Computed values

cubic Au3TaSe4 [P-43m, cubic] by DFT-HSE06 -> calculated E_g (direct) 1.76 eV
HgZn2S3 [Fdd2] by DFT-HSE06 -> calculated E_g (direct) 2.11 eV
trigonal Al2Si7C7N2 [P3m1, trigonal] by DFT-HSE06 -> calculated E_g (direct) 2.47 eV
LiSbP2O7 [C2] by DFT-HSE06 -> calculated E_g (direct) 4.55 eV, calculated E_gap with SO coupling 4.50 eV
trigonal ZnF2 [P-3m1, trigonal] by HSE06+D3 -> calculated E_g (direct) 6.63 eV, density 4.67 g/cm3, energy relative to competing phases 103 meV per atom; vs measured: ZnF2 (P42/mnm): band gap 7.0 eV; ZnF2 (tetragonal, P42/mnm): density 4.95 g/cm³
rock-salt MgSe [Fm-3m] by DFT-HSE06 -> calculated E_g (direct) 3.54 eV, calculated E_gap with SO coupling 2.51 eV, density 4.20 g/cm3, energy relative to competing phases 16 meV per atom; vs measured: density 4.21 g/cm³ (rock salt); MgSe (zinc blende, F-43m): band gap 4.05 eV (300 K)
monoclinic K2Hf3O6(O2) [C2/m, monoclinic] by DFT-HSE06 -> calculated E_g (direct) 3.60 eV, density 5.59 g/cm3, energy relative to competing phases 43 meV per atom
triclinic YScTe2SeS [P-1, triclinic] by DFT-r2SCAN -> calculated E_g (direct) 0.69 eV
trigonal Y3CNS [P3m1, trigonal] by DFT-HSE06 -> calculated E_g (direct) 0.79 eV, density 5.15 g/cm3, energy relative to competing phases 57 meV per atom
Dy3LuO6 [Ia-3] by DFT-HSE06 (remark: 4f levels left out) -> calculated E_g (direct) 5.34 eV, calculated E_gap with SO coupling 5.27 eV
rhombohedral perovskite CsGeCl3 by DFT-HSE06 -> calculated E_g (direct) 2.43 eV
PbSb2O6-type SrSb2O6 by DFT-HSE06 -> calculated E_g (direct) 5.06 eV
orthorhombic TeO2 [Pbca, orthorhombic] by HSE06+D3 -> calculated E_g (direct) 3.42 eV, density 6.17 g/cm3, energy relative to competing phases 76 meV per atom; vs measured: optical gap 3.7 eV (optical absorption), density 5.9 g/cm³ (tellurite)
MnFeSi4 [Cmce] by DFT-r2SCAN -> calculated E_g (direct) 0.16 eV
orthorhombic Li2BeGeS4 [C2221, orthorhombic] by DFT-HSE06 -> calculated E_g (direct) 3.92 eV, calculated E_gap with SO coupling 3.43 eV
BC2N [R3m] by DFT-HSE06 -> calculated E_g (direct) 7.24 eV